Calculated properties

PdAsSe (P213, no. 198)
functional: PBE
density: 7.33 g/cm³
energy above competing phases: -50 meV/atom
cohesive energy: 3.46 eV/atom
states at Fermi level: 0.52 per eV per atom
expt.: PdAsSe (kalungaite, Pa-3): density = 7.59 g/cm³ (calculated from X-ray cell, natural mineral)

K2SeBr2Cl4 (I4/m, no. 87)
functional: HSEsol
energy of formation: -1.10 eV per atom

Rb2SbCl6 (P4/mmm, no. 123)
functional: PBE
density: 2.90 g/cm³
energy above competing phases: -9 meV/atom
cohesive energy: 2.81 eV/atom
states at Fermi level: 0.45 per eV per atom

LiNdO2 (P4/mmm, no. 123)
functional: r²SCAN
remark: 4f moments left out
net moment: 0.00 μB per atom

Ra2LaPaO6 (P21/c, no. 14)
functional: r²SCAN
energy of formation: -3.51 eV per atom

NiPtSi (P4/nmm, no. 129)
functional: r²SCAN
density: 12.34 g/cm³
energy above competing phases: -7 meV/atom
cohesive energy: 5.66 eV/atom
states at Fermi level: 0.11 per eV per atom

SiO(OH)F (P212121)
functional: r²SCAN+rVV10
density: 2.26 g/cm³
cohesive energy: 5.27 eV/atom

RhSbP (P21/c, no. 14)
functional: r²SCAN
density: 7.65 g/cm³
energy above competing phases: -4 meV/atom
cohesive energy: 4.42 eV/atom

monoclinic lithium manganese(III) oxide
functional: r²SCAN+U+rVV10
lead of parallel spins over the best other order: -59.2 meV per magnetic atom

CsKMnAl4O9 (Cmcm, no. 63)
functional: r²SCAN+U
net moment: 0.00 μB per atom

barium magnesium fluoride (Cmc21, no. 36)
functional: HSE06
computed band gap: 9.31 eV
expt.: optical gap = 9.5 eV (absorption onset from transmission and excitation spectra)

Cu3Al (I4/mmm, no. 139)
functional: r²SCAN
density: 7.50 g/cm³
cohesive energy: 4.02 eV/atom
states at Fermi level: 0.31 per eV per atom